Compound	Space group	System	Functional	Volume [Å³ per atom]	expt.
AuHg3	Pm-3n	-	PET-OMat-S (machine-learned potential)	23.1	-
Zr2SiGe	Pmmm	-	DFT (PBE)	18.8	-
FePt3B4	Pm	-	PET-OMat-S (machine-learned potential)	10.2	-
barium titanate	Pm	(001)-plane biaxial strain: +1%	CHGNet 0.3.0 (machine-learned potential)	13.5	unstrained BaTiO3 (R3m): volume 12.84 Å³/atom (diffraction)
Sr2RuSnO6	I4/m	under uniaxial strain of +1.6% in the [001] direction	SevenNet-0 (machine-learned potential)	13.3	-
hexagonal close-packed technetium	-	-	DFT (PBEsol)	14.0	volume 14.30 Å³/atom (diffraction)
spinel magnesium gallate	Fd-3m	(001)-plane biaxial strain: +3%	PET-MAD-S 1.6+D3(BJ) (machine-learned potential)	10.5	-
lanthanum yttrium oxide	P-3m1	(0001)-plane biaxial strain: -0.8%	PET-OMAD-S (machine-learned potential)	15.3	-
Sc4Co7Ge6	Im-3m	-	PET-OMAD-S (machine-learned potential)	13.6	-
2H-SiGe	-	under uniaxial strain of +2.4% in the [11-20] direction	DFT (PBEsol)	21.5	-
alpha-silicon nitride	P31c	(0001)-plane biaxial strain: +2%	MACE-MPA-0 (machine-learned potential)	11.0	unstrained Si3N4 (P31c): volume 10.49 Å³/atom (diffraction)
alpha-bismuth selenide	-	-	PBEsol+D3(BJ)	26.6	volume 28.38 Å³/atom (diffraction)
WMoSe4	P-6m2	(0001)-plane biaxial strain: +0.8%	GFN1-xTB (tight binding)	19.6	-
face-centered cubic gold	-	-	DFT (PBEsol)	17.2	volume 16.96 Å³/atom (diffraction)
lanthanum oxide	P6/mmm	(0001)-plane biaxial strain: +1%	DFT (PBEsol)	22.7	unstrained La2O3 (Ia-3): volume 18.62 Å³/atom (diffraction)
MnFePdNi5	Pmm2	-	DFT (PBEsol)	11.3	-
LiAg2Ga	Fm-3m	-	DFT (PBEsol)	15.2	-
La2AgZnSb4	P-4m2	-	DFT (PBE)	26.7	-
ScIn3O6	R3	-	SevenNet-l3i5+D3(BJ) (machine-learned potential)	12.7	-
W2Mg3	Fmmm	-	PET-OMAD-S (machine-learned potential)	17.3	-
In2Te3	Imm2	+2% uniaxial strain along [001]	PBE+D3(BJ)	35.8	unstrained In2Te3 (F-43m): volume 35.18 Å³/atom (diffraction)
GeSb2S4	R3m	under 3 GPa pressure	r2SCAN+rVV10	21.7	-
TaW3S6Te2	P3m1	-0.75% uniaxial strain along [1-100]	PBE+D3(BJ)	19.0	-
BaSrZr2O6	P4/mmm	-	rigid-ion Morse (force field)	14.6	-